Calculated properties

* AgScRb2Cl6 (P4/mmm, tetragonal), under uniaxial strain of +1% in the [110] direction: PBEsol volume 27 Å³ per atom
* WFe2Al (I4/mmm): optB86b-vdW volume 12 Å³ per atom
* wurtzite MgO (P63mc), -1% biaxial strain in the (10-10) plane: PBE volume 12 Å³ per atom [lab value: unstrained MgO (Fm-3m): volume 9.34 Å³/atom (diffraction)]
* AlIn2P3 (P-3m1, trigonal), P-3m1 chemical order, 33% hetero-pairs: PET-OMAD-S (machine-learned potential) volume 19 Å³ per atom